First-principles data

vdW-DF-cx run on C (Fd-3m) finished: aggregate shear modulus = 519 GPa, aggregate Young's modulus = 1118 GPa, ν (polycrystalline) = 0.0766, elastic modulus C11 = 1053 GPa, elastic modulus C12 = 134 GPa, elastic modulus C13 = 134 GPa; vs experiment: shear modulus 535 GPa (diamond, Voigt-Reuss-Hill average), Young's modulus 1200 GPa (diamond, natural diamond), Poisson's ratio 0.07 (diamond, CVD), C11 1070 GPa (diamond, single crystal), C12 124 GPa (diamond, single crystal, 298 K, adiabatic)
HSEsol run on euclase (BeAlSiO4(OH)) finished: aggregate shear modulus = 101 GPa, aggregate Young's modulus = 250 GPa, ν (polycrystalline) = 0.240, elastic modulus C11 = 298 GPa, elastic modulus C12 = 89.3 GPa, elastic modulus C13 = 107 GPa
optB88-vdW run on chalcopyrite silver gallium sulfide (I-42d) finished: aggregate shear modulus = 18.0 GPa, aggregate Young's modulus = 49.4 GPa, ν (polycrystalline) = 0.369, elastic modulus C11 = 82.8 GPa, elastic modulus C12 = 56.2 GPa, elastic modulus C13 = 54.7 GPa; vs experiment: shear modulus 19 GPa, Young's modulus 52 GPa, Poisson's ratio 0.37, C11 87.9 GPa (chalcopyrite, Brillouin scattering), C12 58.4 GPa (chalcopyrite, Brillouin scattering), C13 59.2 GPa (tetragonal, single crystal, 298 K)
HSEsol run on rutile TiO2 (P42/mnm) finished: aggregate shear modulus = 129 GPa, aggregate Young's modulus = 331 GPa, ν (polycrystalline) = 0.285, elastic modulus C11 = 316 GPa, elastic modulus C12 = 215 GPa, elastic modulus C13 = 182 GPa; vs experiment: shear modulus 113.1 GPa (rutile), Young's modulus 282 GPa (rutile, polycrystal, 298 K), Poisson's ratio 0.29 (rutile, isotropic polycrystalline average), C11 271.4 GPa (rutile, single crystal, 298 K, adiabatic), C12 176 GPa (rutile, single crystal, 293 K), C13 149.57 GPa (rutile, single crystal, 298 K)
r2SCAN+rVV10 run on LiH (Fm-3m) finished: aggregate shear modulus = 45.1 GPa, aggregate Young's modulus = 95.9 GPa, ν (polycrystalline) = 0.0637, elastic modulus C11 = 85.5 GPa, elastic modulus C12 = 12.2 GPa, elastic modulus C13 = 12.2 GPa; vs experiment: shear modulus 36.5 GPa (polycrystal, 298 K, 7Li isotope, Voigt average of single-crystal constants, ultrasound), Young's modulus 77.6 GPa (polycrystal, 298 K, 7Li isotope, ultrasound), Poisson's ratio 0.08 (polycrystal, 298 K, 7Li isotope, ultrasound), C11 66.8 GPa (single crystal, 298 K, 7Li isotope, adiabatic), C12 15.4 GPa (single crystal, 298 K, 7Li isotope, adiabatic)
BEEF-vdW run on zircon-type holmium orthovanadate finished: aggregate shear modulus = 51.3 GPa, aggregate Young's modulus = 136 GPa, ν (polycrystalline) = 0.320, elastic modulus C11 = 227 GPa, elastic modulus C12 = 42.2 GPa, elastic modulus C13 = 80.2 GPa; vs experiment: C11 246.4 GPa
MS2 run on half-Heusler ErPdSb finished: aggregate shear modulus = 52.1 GPa, aggregate Young's modulus = 134 GPa, ν (polycrystalline) = 0.285, elastic modulus C11 = 166 GPa, elastic modulus C12 = 72.2 GPa, elastic modulus C13 = 72.2 GPa; vs experiment: Young's modulus 123 GPa (half-Heusler, polycrystal, PEM)
vdW-DF-cx run on diaspore (AlO(OH)) (Pnma) finished: aggregate shear modulus = 119 GPa, aggregate Young's modulus = 284 GPa, ν (polycrystalline) = 0.197, elastic modulus C11 = 340 GPa, elastic modulus C12 = 89.3 GPa, elastic modulus C13 = 80.3 GPa; vs experiment: shear modulus 117.2 GPa (by Brillouin spectroscopy, on a single crystal)
optB88-vdW run on rock salt lanthanum monosulfide (Fm-3m) finished: aggregate shear modulus = 40.4 GPa, aggregate Young's modulus = 104 GPa, ν (polycrystalline) = 0.292, elastic modulus C11 = 203 GPa, elastic modulus C12 = 23.9 GPa, elastic modulus C13 = 23.9 GPa
BLYP run on ureyite (NaCrSi2O6) finished: aggregate shear modulus = 70.6 GPa, aggregate Young's modulus = 176 GPa, ν (polycrystalline) = 0.246, elastic modulus C11 = 194 GPa, elastic modulus C12 = 80.0 GPa, elastic modulus C13 = 51.5 GPa
BLYP run on perovskite KMgF3 (Pm-3m) finished: aggregate shear modulus = 41.2 GPa, aggregate Young's modulus = 102 GPa, ν (polycrystalline) = 0.238, elastic modulus C11 = 116 GPa, elastic modulus C12 = 39.4 GPa, elastic modulus C13 = 39.4 GPa; vs experiment: shear modulus 47 GPa (cubic perovskite), Poisson's ratio 0.234 (cubic perovskite, 298 K, Hill average of single-crystal elastic constants, ultrasonic pulse), C11 138.5 GPa (298 K, ultrasonic pulse superposition), C12 44.1 GPa (298 K, ultrasonic pulse superposition)
DFT (LDA) run on lithium oxide (Fm-3m) finished: aggregate shear modulus = 79.8 GPa, aggregate Young's modulus = 187 GPa, ν (polycrystalline) = 0.169, elastic modulus C11 = 230 GPa, elastic modulus C12 = 26.1 GPa, elastic modulus C13 = 26.1 GPa; vs experiment: Young's modulus 140 GPa (ceramic), C11 202 GPa (300 K, inelastic neutron scattering), C12 25 GPa